Computed values

With LAK, we obtain for monoclinic ordered NbAs₀.₅P₀.₅ (space group Cm) (+2% axial strain in the [001] direction) a theoretical band gap of 0.00 eV.

With PBEsol, we obtain for cubic ordered Ba₀.₅Sr₀.₅ZrO₃ (space group Fm3̄m) (with the lattice vectors of BaSrTi₂O₆) a Hill-averaged Poisson ratio of 0.311, a longitudinal sound velocity vl (polycrystalline) of 8.568 km/s, a shear sound speed (polycrystalline) of 4.489 km/s and a ΘD (elastic) of 649.5 K.

Calculations on hexagonal LiCe₂ZnIn₂ (space group P6̄m2) with PET-OMat-S (machine-learned potential) yield a lowest zone-center optical phonon frequency (negative if imaginary) of 53.15 cm^-1.

Calculations on orthorhombic ZnFeO₂ (space group Pmmm) with PBE yield a net spin moment of 0.00 Bohr magnetons per atom.

With PET-OMat-S (machine-learned potential), we obtain for BeCd2MgSe4 (space group Pmm2) (remark: without LO-TO splitting) a highest-frequency Γ mode without LO–TO splitting of 457 cm^-1.

Calculations on Mg2TeS (space group P-4m2) with BLYP yield a cell volume per atom of 29.2 Å³ per atom.

With PBEsol, we obtain for C49 titanium disilicide a cell volume per atom of 13.9 Å³ per atom. In experiments on TiSi2 (Fddd), the volume is 14.14 Å³/atom (diffraction).

With BLYP, we obtain for rhombohedral Mn₃Co₃S₈ (space group R3̄m) (ε_biax = +2.4% in the (0001) plane) a net spin moment of 0.44 Bohr magnetons per atom.

With EAM (force field), we obtain for orthorhombic Fe₁₄CoNi (space group Cmmm) a lowest zone-center optical phonon frequency (negative if imaginary) of 81.16 cm^-1.

With PBEsol, we obtain for a 2D slab of InSbTe₃ (remark: doubtful) a DOS within ~0.2 eV of EF of 0.071 states/eV per atom.

Calculations on monoclinic LaLuTa₂O₈ (space group C2) (ε_biax = +2% in the (001) plane) with PET-OMat-S+D3(BJ) (machine-learned potential) yield a cell volume per atom of 13.0 Å³ per atom.

Calculations on rhombohedral Ti₃TaCo₁₂ (space group R3̄m) (ε_biax = +1.2% in the (0001) plane) with MACE-MPA-0 (machine-learned potential) yield an energy relative to the unstrained structure of 4.345 meV atom⁻¹ and a half-trace of the in-plane stress tensor (compression negative) of 4.809 GPa.